Computed values

1. HfSi₂N₄ [Pm, no. 6]: DFT-PBE formation energy -1.00 eV per atom
2. ordered WS₀.₅Se₁.₅ [P3m1, no. 156], (0001) plane strained biaxially by +0.75%: PBE+D3(BJ) calculated smallest direct gap 1.220 eV
3. ordered Sn₀.₂Si₀.₈C [P3m1, no. 156]: DFT (LDA) mean electron effective mass 0.33 electron masses
4. FeCo₃ [C2/m, no. 12], (001) plane strained biaxially by +2.4%: WC calculated band gap 0.00 eV
5. NiCo₂Fe₃ [P4/mmm, no. 123], under +1.8% shear between [100] and [001]: DFT-PBEsol calculated band gap 0.00 eV
6. germanium carbide (GeC) [P6₃/mmc, no. 194]: GFN1-xTB (tight binding) (remark: doubtful: it relaxed to a cell whose proportions differ from the given one's by over 8%) mean electron effective mass 0.51 electron masses
7. BiSbSe₃ [Pmc2₁, no. 26]: DFT-PBE hole mass (harmonic mean over directions) 0.394 m_e
8. ordered Cs₀.₅Rb₀.₅I [P4/mmm, no. 123]: PBE+D3(BJ) (remark: doubtful) hole mass (harmonic mean over directions) 0.911 m_e
9. Ni3Cu3Al2 [P-4m2], -1% biaxial strain in the (110) plane: EAM (force field) energy relative to the unstrained cell 0.921 meV/atom, mean in-plane stress, positive in tension -1.183 GPa
10. ordered Cd₀.₅Zn₀.₅O [P4/mmm, no. 123]: rev-vdW-DF2 density of states within about 0.2 eV of the Fermi level 0.085 states/eV per atom
11. LiInO [P4/mmm, no. 123], (110) plane strained biaxially by +0.8%: DFT (LDA) calculated band gap 0.00 eV
12. NbTi₃O₈ [P2/m, no. 10], (100) plane strained biaxially by +3%: SevenNet-l3i5 (machine-learned potential) volume 11.3 Å³ per atom
13. ordered Ga₀.₆Al₀.₄Sb [R3m, no. 160], pressure: 6 GPa: BLYP (remark: doubtful: the gap is so narrow that the bands may be inverted) mean electron effective mass 0.02 electron masses
14. MoW₂O₉ [Cmmm, no. 65], ε_[010] = -1.2%, uniaxial: HSE06@PBE calculated band gap 1.87 eV
15. hafnium(IV) silicate (HfSiO₄) [Cmmm, no. 65], -3% biaxial (001) strain at constant perpendicular cell length: r2SCAN+rVV10 calculated band gap 2.62 eV [lab value: unstrained HfSiO4 (amorphous): band gap 6.0 eV]
16. K2TaNbO6 [P4mm], +2% biaxial strain in the (001) plane: DFT-PBE strain normal to the (001) plane -1.924 %
17. GaCsS₂-mC16 [C2/c, no. 15], (001) plane strained biaxially by -2.4%: PET-OMAD-S (machine-learned potential) energy relative to the unstrained cell 3.263 meV/atom, mean in-plane stress, positive in tension -0.767 GPa
18. HgGaTe2 [R-3m]: PET-OMat-S (machine-learned potential) lowest optical phonon at the zone centre (negative if imaginary) 32.23 cm⁻¹
19. beta-CdAu, (110) plane strained biaxially by +1%: WC density of states within about 0.2 eV of the Fermi level 0.251 states/eV per atom, mean Fermi velocity 14.99 10⁵ m/s
20. ordered In₀.₅Ga₀.₅Sb₀.₅As₀.₅ [Cm, no. 8]: PET-MAD-S 1.6 (machine-learned potential) volume 28.7 Å³ per atom
21. GaB4N5 [R3m], +2% biaxial strain in the (10-10) plane: DFT-PBEsol mean electron effective mass 0.49 electron masses
22. Cu2Co2AsSb [P4mm], +0.75% uniaxial strain along [110]: DFT-PBE density of states within about 0.2 eV of the Fermi level 0.759 states/eV per atom, spin polarisation near the Fermi level 19.73 %, largest spin moment on one atom 0.270 μB, energy relative to the unstrained cell 0.217 meV/atom, uniaxial stress, positive in tension 0.857 GPa
23. ordered GaP₀.₂₅As₀.₂₅Sb₀.₅ [P3m1, no. 156]: DFT-PBEsol density 5.240 g/cm³, mean distance to the nearest neighbour 2.487 Å, lattice constant a 4.118 Å, lattice constant c 13.56 Å, mean distance from the Ga site to its 4 nearest neighbours 2.532 Å
24. ordered In₁.₅Al₀.₅O₃ [R3, no. 146]: SevenNet-l3i5 (machine-learned potential) formation energy -1.88 eV per atom
25. SnGe₃Si₈ [P3m1, no. 156], (0001) plane strained biaxially by -2.4%: MACE-MPA-0 (machine-learned potential) energy relative to the unstrained cell 13.50 meV/atom, mean in-plane stress, positive in tension -4.171 GPa
26. Ru₂TiWO₈ [P2/m, no. 10], ε_[001] = +0.75%, uniaxial: DFT-r2SCAN volume 10.8 Å³ per atom
27. CuAsBr₄ [C2/m, no. 12]: PBE+D3(BJ) lattice constant a 12.44 Å, lattice constant b 3.762 Å, lattice constant c 6.719 Å, density 4.876 g/cm³, mean distance to the nearest neighbour 2.636 Å, β of the conventional cell 97.32 °
28. ordered InGa₀.₅Al₀.₅O₃ [Cm, no. 8], (100) plane strained biaxially by -1.2%: DFT-r2SCAN mean electron effective mass 0.26 electron masses
29. Li2SnF6 [P-31m], +1% uniaxial strain along [11-20]: DFT-PBE energy relative to the unstrained cell 0.230 meV/atom, uniaxial stress, positive in tension 0.706 GPa
30. Ir₃La [R3̄m, no. 166], ε_[11̄00] = +3%, uniaxial: DFT-r2SCAN volume 18.8 Å³ per atom
31. WHfO₄ [P4/mmm, no. 123]: SCAN calculated band gap 0.00 eV
32. metallic silver (Ag) [Fm3̄m, no. 225]: DFT-r2SCAN elastic constant C44 45.56 GPa, Poisson's ratio (Hill average) 0.370, longitudinal speed of sound in a polycrystal 3.736 km/s, transverse speed of sound in a polycrystal 1.698 km/s, elastic Debye temperature 220.3 K [lab value: C44 45.5 GPa (single crystal, 298 K), Poisson's ratio 0.37 (fcc), longitudinal speed of sound 3.6 km/s (isotropic), transverse speed of sound 1.61 km/s (polycrystal, 295 K), Debye temperature 215 K (fcc)]